compound & space group & case & measured & method & remark & result \\
\hline
LaSb (lanthanum antimonide) & P4/mmm & - & - & OFR2 & - & electronic DOS in a window of about ±0.2 eV centered on the Fermi energy 0.623 states/eV per atom; average Fermi velocity 3.452 10⁵ m/s \\
lithium magnesium germanide Li$_2$MgGe & F-43m & - & - & HSE06 & - & calculated band gap E$_g$ 0.38 eV \\
LaY$_2$Co$_2$B$_2$O$_3$ & I4/mmm & - & - & PBEsol & - & cell volume per atom 12.3 Å³/atom \\
silver bismuth gallium selenide Ag$_2$BiGaSe$_4$ & P1 & Cm order & - & r2SCAN & - & cell volume per atom 22.7 Å³/atom \\
C$_{14}$H$_{24}$N$_2$NiO$_{15}$P$_4$ & C2/c & at 2 GPa & - & rVV10 & - & lowest Γ-point phonon frequency excluding acoustic modes (imaginary reported as negative) 52.35 cm⁻¹ \\
Ag & Im-3m & +3.6% uniaxial strain along [001] & - & HSE06 & - & electronic DOS in a window of about ±0.2 eV centered on the Fermi energy 0.241 states/eV per atom; average Fermi velocity 16.08 10⁵ m/s \\
NiAs-type IrSn & - & +1.5% biaxial strain in the (11-20) plane, other dimensions held & - & r2SCAN & - & mean nearest-neighbour (NN) spacing 2.727 Å; shortest Ir nearest-neighbour distance 2.727 Å; maximum first-shell bond length around iridium 2.864 Å \\
intermetallic Ti$_4$NbCo$_5$ & P4/mmm & - & - & MACE-MPA-0 (machine-learned potential) & - & cell volume per atom 13.5 Å³/atom \\
PdS$_2$ (palladium disulfide) & Pnnm & - & PdS2 (Pbca): band gap 0.7 eV & HSE06 & - & calculated band gap E$_g$ 0.00 eV \\
hafnium zirconium nitride Hf$_5$Zr$_3$N$_8$ & P2/m & -0.75% biaxial strain in the (001) plane & - & PBEsol & - & cell volume per atom 11.4 Å³/atom \\
palladium telluride Pd$_2$Te & P6$_3$/mmc & - & - & PBEsol & - & electronic DOS in a window of about ±0.2 eV centered on the Fermi energy 0.571 states/eV per atom \\
barium lanthanum magnesium sulfide BaLa$_2$MgS$_5$ & I4/mcm & -2% uniaxial strain along [110] & - & r2SCAN & - & lattice constant a 7.961 Å; cell length c 14.04 Å; mass per unit volume 4.480 g/cm^3; mean nearest-neighbour (NN) spacing 2.643 Å; shortest Ba nearest-neighbour distance 3.403 Å; maximum first-shell bond length around barium 3.509 Å \\
magnesium zinc molybdenum oxide MgZnMo$_2$O$_8$ & P2 & +0.75% shear strain between [010] and [001] & - & AM05 & doubtful: the differences between the cells may be largely numerical noise or rounding & electron band mass 1.29 m0 \\
potassium uranium copper sulfide KUCuS$_3$ & Cmcm & +0.5% uniaxial strain along [001] & - & PBEsol+SOC & - & electronic DOS in a window of about ±0.4 eV centered on the Fermi energy 0.846 states/eV per atom; maximum site-projected spin moment 1.632 μ_B; maximum absolute local orbital moment 2.256 μ_B \\
full-Heusler MnFe$_2$Si & - & -1.5% biaxial strain in the (001) plane & - & PBEsol+DMFT & - & largest persistent d-electron local moment in the paramagnet 2.654 μ_B; largest unscreened (instantaneous) d-shell local moment 3.005 μ_B \\
WSn2 & Fddd & - & - & optB88-vdW & - & calculated band gap E$_g$ 0.00 eV \\
intermetallic RuNi$_3$Co$_3$Al & R3m & - & - & PBEsol & - & ΔH$_f$ 0.01 eV atom⁻¹ \\
Li2TcF6 & P-3m1 & - & - & r2SCAN & - & ΔH$_f$ -2.53 eV atom⁻¹ \\
beryllium zinc telluride BeZnTe$_2$ & P-4m2 & -0.75% biaxial strain in the (001) plane & - & WC & - & cell volume per atom 24.6 Å³/atom \\
Cs2TlBr3 & Immm & - & - & HSE06 & - & calculated lowest direct bandgap 4.750 eV \\
MgIn$_2$Se$_2$Te$_2$ & C2 & - & - & r2SCAN & - & electron band mass 0.19 m0 \\
lithium manganese oxide Li$_{14}$Mn$_2$O$_9$ & P-3 & +3% biaxial strain in the (0001) plane, other dimensions held & - & HSE06 & - & mean nearest-neighbour (NN) spacing 1.927 Å; shortest O nearest-neighbour distance 1.894 Å; maximum first-shell bond length around oxygen 2.216 Å \\
Sr4RhAg3 & R-3m & - & - & mBEEF & - & electronic DOS in a window of about ±0.2 eV centered on the Fermi energy 0.542 states/eV per atom \\
intermetallic Ta$_5$Mn$_3$ & P4/mmm & +2.25% uniaxial strain along [001], other dimensions held & - & TM & - & calculated band gap E$_g$ 0.00 eV \\